Task: estimate the HSE06@PBE result for h-BN (P63/mmc) (+3% biaxial strain in the (0001) plane).
Answer: calculated minimum direct energy gap 4.596 eV
Measurements on BN (hexagonal (h-BN), P63/mmc) find a smallest direct gap of 6.4 eV (film, 300 K, photocurrent spectroscopy).

Task: estimate the rev-vdW-DF2 result for monoclinic Al₂B₃N₄P (Cm) (external pressure of 3 GPa).
Answer: calculated minimum direct energy gap 0.961 eV